When silicon diselenide (SiSe2) (P3121) is calculated with HSE06@PBE, the computed Eg^dir is 2.686 eV.
We ran DFT-LDA on HfSSe (P3m1) and found that its computed Eg^dir is 1.420 eV.
We ran HSE06@PBE on In2AlP3 (P3m1) (+1% biaxial strain in the (11-20) plane) and found that its computed Eg^dir is 1.598 eV.
We ran HSE06@PBE on alpha-silicon nitride (+2.4% biaxial strain in the (10-10) plane) and found that its computed Eg^dir is 6.071 eV. When unstrained Si3N4 (P31c) is measured, the optical gap is 5.6 eV (powder, diffuse reflectance edge).
When wolframite-type magnesium tungsten oxide (-3% biaxial strain in the (010) plane) is calculated with HSE06@PBE, the computed Eg^dir is 5.076 eV. When unstrained MgWO4 (wolframite, P2/c) is measured, the band gap is 4.06 eV (direct, optical absorption).
We ran r²SCANh on Al2 As4 B1 In1 (Pm) (-2.4% uniaxial strain along [100]) and found that its computed Eg^dir is 1.287 eV.
We ran HSE06@PBE on Cd2ZnSTe2 (Imm2) (-2% biaxial strain in the (001) plane) and found that its computed Eg^dir is 1.423 eV.
We ran HSE06@PBE on TlNaCl2 (P4/mmm) and found that its computed Eg^dir is 4.158 eV.
When Ag1 Ga1 S1 Se1 (I212121) is calculated with GGA-PBEsol, the computed Eg^dir is 0.556 eV. In experiments on Ag1 Ga1 S1 Se1 (alloy, I-42d), the band gap is 2.33 eV (nanostructure, UV-vis absorption edge extrapolation).
When H2 K1 O3 P1 S1 (Cm) (-0.5% biaxial strain in the (010) plane) is calculated with PBE0@PBE, the computed Eg^dir is 6.864 eV.
We ran HSE06@PBE on ordered Mg0.5Zn0.5O (P3m1) (at 5 GPa) and found that its computed Eg^dir is 3.721 eV. In the lab, Mg0.5Zn0.5O (alloy, P63mc) shows a band gap of 4.5 eV (film).
When Al2 As1 In1 P2 (Cm) is calculated with GGA-PBE, the computed Eg^dir is 1.632 eV.
When As1 Ga1 In1 P1 (R3m) (+2.4% biaxial strain in the (0001) plane, other dimensions held) is calculated with HSE06 hybrid DFT, the computed Eg^dir is 0.682 eV.
We ran DFT-LDA on CuPt-ordered In0.5Al0.5P (R3m) and found that its computed Eg^dir is 1.426 eV. When In0.5Al0.5P (alloy, F-43m) is measured, the smallest direct gap is 2.61 eV (film, 6e+17 carriers per cm³, p-type cladding layer in laser structure, photoreflectance).
When Al2 As2 Ga3 P3 (R3m) (+4.5% shear strain between [0001] and [1-100]) is calculated with GGA-PBEsol, the computed Eg^dir is 1.194 eV.
We ran DFT-LDA on ordered K0.5Na0.5Cl (P-3m1) (+1.5% biaxial strain in the (0001) plane, other dimensions held) and found that its computed Eg^dir is 4.880 eV.
We ran AM05 on rorisite (CaFCl) and found that its computed Eg^dir is 5.615 eV.
We ran GGA-PBE on sodium tetrachloroindate (NaInCl4) (R-3m) and found that its computed Eg^dir is 2.200 eV.
We ran GGA-PBEsol on Ge1 Si5 (P3m1) and found that its computed Eg^dir is 1.373 eV.
When ordered Mg0.5Cd0.5S (P3m1) (on the lattice of MgCdSe2) is calculated with PBEsol+D3, the computed Eg^dir is 1.600 eV.
We ran GW (G0W0 from PBE) on Au1 Na2 P1 (Cmcm) and found that its computed Eg^dir is 0.578 eV.
We ran HSE06@PBE on Bi2 Cl8 S2 Zn3 (C2/m) (remark: doubtful: the step to a band edge, which was taken from another method's bands, may not hold here) and found that its computed Eg^dir is 3.787 eV.
When ordered In0.5Ga1.5O3 (Cm) (+3% biaxial strain in the (001) plane) is calculated with HSE06@PBE, the computed Eg^dir is 2.835 eV. When In0.5Ga1.5O3 (alloy, monoclinic beta-Ga2O3 type (dominant), C2/m) is measured, the band gap is 4.55 eV (film).
We ran rev-vdW-DF2 on 3R-molybdenum diselenide (R3m) (+0.75% biaxial strain in the (0001) plane) and found that its computed Eg^dir is 1.370 eV. In the lab, unstrained MoSe2 (P63/mmc) shows a smallest direct gap of 1.54 eV (spectroscopic ellipsometry).